Computed values

In4NiZnO8 (space group F-43m, #216) | PET-OMat-S (machine-learned potential) | bulk modulus B: 135 GPa
ThSe3 (space group P21/m) | r²SCAN+D3(BJ) | a: 5.751 Å | cell length b: 4.239 Å | c-axis lattice parameter: 9.628 Å | density ρ: 6.690 g/cm3 | ⟨d_NN⟩: 2.670 Å | β (conventional cell): 97.25 °; vs observed: density = 6.69 g/cm³ (ZrSe3 type, directly measured, not X-ray)
CrSiTe3, freestanding sheet | GGA-PBE | net magnetic moment μ: 0.60 μB/atom
Pb3InPd12 (space group Im-3m, #229) | DFT-LDA (remark: doubtful) | N(E) within ~0.4 eV of E_F: 0.401 states/eV per atom
ordered Ga0.2Al0.4In0.4Sb (space group Cm, #8) | PBE+D4 | hole eff. mass (directional harmonic avg.): 0.067 mₑ | ΔH_mix relative to GaAl4Sb5 (Imm2) and GaIn4Sb5 (Imm2): 3.204 meV per atom
NiCoFe (space group I4mm, #107), neutral Vac_Co defect, 27-atom simulation cell | GGA-PBEsol | N(E) within ~0.4 eV of E_F: 1.077 states/eV per atom | spin polarization ratio near the Fermi energy: -48.16 % | total spin magnetic moment of the cell: 41.65 μ_B | maximum local spin moment: 2.559 μ_B
(010) TiNbGe2 surface (space group Cmmm, #65), d_slab = 7.2 Å | GGA-PBE | surface energy per unit area: 1.10 J/m^2
Si3Ge5 (space group P-43m), neutral Ge vacancy (next to 4 Ge), 32-atom cell | GGA-PBE | computed largest eigenvalue gap in the neighborhood of the Fermi level: 0.202 eV | computed E_gap (HOMO-LUMO): 0.000 eV
ordered Mg0.5Zn0.5Sc2N2F2 (space group F-43m, #216) | r2SCAN meta-GGA | computed electronic band gap: 2.25 eV
SnSi3 (space group P-3m1) | DFT-LDA (remark: doubtful: it includes the strain energy of another functional's geometry) | formation enthalpy: 0.15 eV/atom
tetragonal double perovskite GaSr2SbO6 | PBE0 | computed electronic band gap: 3.96 eV; vs observed: band gap = 3.83 eV (B-site ordered tetragonal double perovskite, powder, 300 K, diffuse reflectance)
(100) In5N4As surface (space group Imm2, #44), d_slab = 5.5 Å | r2SCAN meta-GGA (remark: doubtful: it includes the strain energy of another functional's geometry) | surface energy per unit area: 1.11 J/m^2
GaBAs2 (space group P-4m2, #115) | GGA-PBE | cell volume per atom: 18.5 Å³ per atom
MoSiO4 (space group Cmmm) | GGA-PBEsol | cell volume per atom: 9.3 Å³ per atom
(010) SnTiPb2O6 surface (space group Amm2, #38), d_slab = 12.0 Å | DFT-LDA | electron affinity (EA): 3.76 eV
(110) AlZnIr4B4 surface (space group C2/m, #12), d_slab = 8.5 Å | GGA-PBEsol | ⟨d_NN⟩: 2.158 Å | distance between the top and bottom atomic planes of the slab: 7.709 Å | closest atom–atom distance: 1.950 Å
LaBa3As2 (space group C2/m, #12), Cd_As defect, 1 in every 10 substituted | GGA-PBEsol | N(E) within ~0.4 eV of E_F: 0.899 states/eV per atom
(110) cubic double perovskite NbYBa2O6 surface, d_slab = 12.0 Å | SevenNet-0 (machine-learned potential) | surface energy per unit area: 1.10 J/m^2
MoTaN2 (space group P3m1, #156) | GGA-PBE | N(E) within ~0.4 eV of E_F: 0.322 states/eV per atom
CdAs2 (space group I4122, #98), Ga_Cd defect, 1 in every 8 substituted | r2SCAN meta-GGA | computed largest eigenvalue gap in the neighborhood of the Fermi level: 0.289 eV | computed E_gap (HOMO-LUMO): 0.000 eV; vs observed: undoped CdAs2 (tetragonal, I4122): band gap = 1.0 eV
AgPd3 (space group Pm-3m) | r2SCAN meta-GGA (remark: doubtful: it includes the strain energy of another functional's geometry) | mixing energy relative to Ag and Pd in the Fm-3m structure: -31.26 meV per atom
ordered LiMgAs0.5P0.5 (space group P-4m2, #115) | DFT-LDA (remark: doubtful: it includes the strain energy of another functional's geometry) | ΔH_mix relative to LiMgP (F-43m) and LiMgAs (F-43m): 2.956 meV per atom
Au6Cs4S5 (space group P31m, #157), neutral Au_S defect (3-fold site), 30-atom cell, μ_i = μ_i(pure element) | GGA-PBE | formation enthalpy: 2.76 eV
Ga3InN4 (space group Cm), (010) surface, 5.0 Å film | r2SCAN meta-GGA (remark: doubtful: it includes the strain energy of another functional's geometry) | surface energy per unit area: 1.75 J/m^2